Simulation summary

According to PET-OMat-S+D3(BJ) (machine-learned potential), orthorhombic W2Se3Te [Pmc21] has a min. optical phonon freq. at Γ (imag. as negative) of 20.57 1/cm.
According to PBE+U, hexagonal EuPt4B [P6/mmm] has a ΔH_f of -0.65 eV per atom.
At the DFT (PBE) level, rhombohedral Ga4Al3P7 [R3m] (-1% biaxial strain in the (0001) plane) shows an E_strained − E_unstrained of 2.568 meV/atom and a mean in-plane stress σ_∥ (positive = tensile) of -1.867 GPa.
According to DFT (PBE), orthorhombic Ag3Cl2Br [Immm] has a lattice parameter a of 4.021 Å, a lattice constant b of 5.699 Å, a c lattice constant of 12.04 Å, a theoretical density of 5.713 g/cc and an average distance from each atom to its closest neighbor of 2.800 Å.
At the PBEsol+D3(BJ) level, CsPbI2Br perovskite [P4/mmm] shows an average electron effective mass of 0.14 m_0.
At the AM05 level, half-Heusler MgCuSb (+1.5% biaxial strain in the (001) plane) shows a min. optical phonon freq. at Γ (imag. as negative) of 161.1 1/cm.
According to r2SCAN meta-GGA, HfZrN [Pm] (+1.5% biaxial strain in the (001) plane, other dimensions held) has a density of electronic states g(E) within roughly 0.4 eV on either side of the Fermi level of 0.442 states/eV per atom, an E_strained − E_unstrained of 8.531 meV/atom and a mean in-plane stress σ_∥ (positive = tensile) of 6.609 GPa.
At the HSE06 hybrid DFT level, a sheet of Sb2Te3 shows a CBM depth below vacuum of 4.12 eV.
According to GFN1-xTB (tight binding), rhombohedral In4PAs3 [R3m] (remark: without LO-TO splitting) has a highest optical phonon frequency at Γ of 335 1/cm.
According to PET-OMAD-S (machine-learned potential), tetragonal Pb2ZrNbO6 [P4/mmm] (+1.2% uniaxial strain along [100]) has an average volume per atom of 13.7 Å3/atom.
According to DFT (PBEsol), orthorhombic LaAu [Cmcm] (at 1 GPa) has an average volume per atom of 26.2 Å3/atom.
According to DFT-LDA, tetragonal Sr3ZrHf2O9 [P4/mmm] (-2.25% biaxial strain in the (110) plane, other dimensions held) has a calculated lowest direct bandgap of 3.588 eV.
At the SevenNet-l3i5 (machine-learned potential) level, cubic SrTiO3 (+1.5% uniaxial strain along [111]) shows an E_strained − E_unstrained of 2.085 meV/atom and a tension-positive uniaxial stress of 3.624 GPa.
At the DFT (PBE) level, cubic perovskite RbMgF3 [Pm-3m] shows a min. optical phonon freq. at Γ (imag. as negative) of 137.1 1/cm, a one-third of the trace of the high-frequency dielectric tensor of 2.187, a direction-averaged n(0) of 1.479 and a Δn (n_e − n_o) of 0.000.
At the MACE-MPA-0 (machine-learned potential) level, hexagonal Ta2N [P-31m] shows an average volume per atom of 13.6 Å3/atom.
According to DFT (PBE), SnGeSi14 [P-42m] has a calculated lowest direct bandgap of 0.331 eV.
According to SevenNet-0 (machine-learned potential), trigonal WMoN2 [P3m1] (-1% biaxial strain in the (0001) plane) has an E_strained − E_unstrained of 4.403 meV/atom and a mean in-plane stress σ_∥ (positive = tensile) of -7.037 GPa.
According to vdW-DF, rhombohedral Mg2SSe [R-3m] has a min. optical phonon freq. at Γ (imag. as negative) of 119.8 1/cm.
According to DFT (PBEsol), trigonal Ag3Cu4Al3 [P3m1] (+4.5% biaxial strain in the (0001) plane, other dimensions held) has a calculated bandgap of 0.00 eV.
According to DFT (PBE), Hf2ZrTi2N5 [Imm2] has an average volume per atom of 11.1 Å3/atom.
According to DFT (PBE), orthorhombic HfNb3O8 [Immm] has a density of electronic states g(E) within roughly 0.4 eV on either side of the Fermi level of 0.488 states/eV per atom.
According to DFT (PBEsol), monoclinic Cd2SeTe [P2] has a G_VRH of 16.97 GPa and a VRH-averaged elastic modulus E of 44.19 GPa.
At the DFT (PBEsol) level, tetragonal PtAu [P4/mmm] (-1% biaxial strain in the (110) plane) shows a min. optical phonon freq. at Γ (imag. as negative) of 105.3 1/cm.
Experimentally, unstrained SiO2 (P6222) has a volume of 13.23 Å³/atom (diffraction). At the Tersoff (force field) level, SiO2 [P6422] (+4.5% uniaxial strain along [1-100]) shows an average volume per atom of 14.5 Å3/atom.